Simulation summary

[PBE] GaN [P6_3/mmc, hexagonal]: K0 = 137 GPa [experiment: GaN (P63mc): bulk modulus = 210 GPa (isotropic average of measured elastic constants)]